Calculations on orthorhombic MoB (-1.6% biaxial strain in the (001) plane) with MACE-MPA-0 (machine-learned potential) yield a volume of 10.2 Å³/atom. As measured, unstrained MoB (I41/amd) has a volume of 10.23 Å³/atom (diffraction).
With HISS, we obtain for Al3PdZr2 [#166] a volume of 17.2 Å³/atom.